## barium iridium germanide (BaIr4Ge6) (I-42m), (001) surface, film 9.0 angstroms in thickness
HSE06 results
calculated Eg: 0.0 eV

## WOF3 (Cmcm), atomically thin sheet, thickness of 2 layers
rVV10 results
calculated Eg: 0.0 eV

## intermetallic TaNb2, (001) slab, thickness ≈ 10 Å, Hf substituted for the outermost Nb
LDA results
calculated Eg: 0.0 eV

## cadmium mercury sulfide (CdHg2S3) (Imm2)
HSE06 results
calculated Eg: 0.9 eV

## intermetallic CaLa4Ag5(110) surface (P4/mmm), film 10.5 angstroms in thickness
HSE06 results
calculated Eg: 0.0 eV

## NpIrSn (P-62m)
PBEsol+SOC results
calculated Eg: 0.0 eV

## TmZnSn2 (P4/nmm)
HSE06 results
calculated Eg: 0.0 eV

## AsSe2 (C2/m), atomically thin sheet, 1L
HISS+SOC results
calculated Eg: 1.6 eV

## titanium molybdenum selenide (TiMoSe4) (C2/m), atomically thin sheet, thickness of 2 layers
rVV10 results
calculated Eg: 0.0 eV

## intermetallic LiBi(110) surface (P4/mmm), film 16.5 angstroms in thickness
r2SCAN+SOC results
calculated Eg: 0.0 eV
measured: bulk LiBi (P4/mmm): band gap = 0 eV (a metal, no gap)

## Ba2SiO4 (P21/m), (010) surface, 5.7 Å film
HSE12s results
calculated Eg: 4.6 eV

## Co6Ni3Cu (Amm2)
HSE06 results
calculated Eg: 0.0 eV

## intermetallic Ru2Co3 (Immm)
HSE06 results
calculated Eg: 0.0 eV

## potassium lithium copper chloride (KLiCu2Cl4) (I222), (001) surface, film 16.0 angstroms in thickness
mBEEF results
remark: doubtful: the result may owe much to the strain of another method's geometry
calculated Eg: 2.8 eV

## indium aluminum selenide (InAlSe2) (C2/c)
HSE06 results
calculated Eg: 1.0 eV

## Rb(001) surface (I4/mmm), film 21.3 angstroms in thickness
r²SCAN results
calculated Eg: 0.0 eV
measured: bulk Rb (phase not stated): band gap = 0 eV (a metal, no gap)

## Zn6Hg2SeSTe6 (Cm)
HSE12 results
calculated Eg: 1.3 eV

## NiCo3Se4S4 (C2/m)
TM results
calculated Eg: 0.0 eV

## Lu4SO7 (Cm)
HSE06 results
calculated Eg: 4.7 eV

## intermetallic LaCu2, (110) slab, thickness ≈ 13 Å, Au substituted for the outermost Cu
HSE06 results
calculated Eg: 0.0 eV

## GeO (Pca21)
HSE06 results
calculated Eg: 2.7 eV

## hafnium carbide (Hf3C2) (R-3m), (11-20) surface, film 8.2 angstroms in thickness
HSE06 results
calculated Eg: 0.0 eV

## intermetallic Ti3In(111) surface (Pm-3m), film 4.7 angstroms in thickness
HSE06 results
calculated Eg: 0.0 eV

## intermetallic PtPd5(010) surface (C2/m), film 16.5 angstroms in thickness
HSE06 results
calculated Eg: 0.0 eV

## barium tantalum oxide (Ba2TaO4) (I4/mmm), (001) surface, film 13.3 angstroms in thickness
HISS results
calculated Eg: 0.0 eV

## Co8Li3ZnGe4 (I4/mmm)
HSEsol results
calculated Eg: 0.0 eV

## plutonium arsenide (PuAs) (Fm-3m), (110) surface, film 12.2 angstroms in thickness
r²SCAN results
calculated Eg: 0.0 eV

## intermetallic La4CoBi2 (Cmmm)
HSE06 results
calculated Eg: 0.0 eV

## Zn2HgCdS3Se (Cm)
HSE06 results
calculated Eg: 1.8 eV

## intermetallic Mn6Co5Pt(001) surface (Immm), film 18.2 angstroms in thickness
GGA-PBEsol results
calculated Eg: 0.0 eV

## intermetallic Hf2Ta3 (C2/m)
HSE06 results
calculated Eg: 0.0 eV

## Co2Sr3O4Cl2, (101) slab, with a thickness of about 8 Å
HSE06 results
remark: doubtful
calculated Eg: 2.1 eV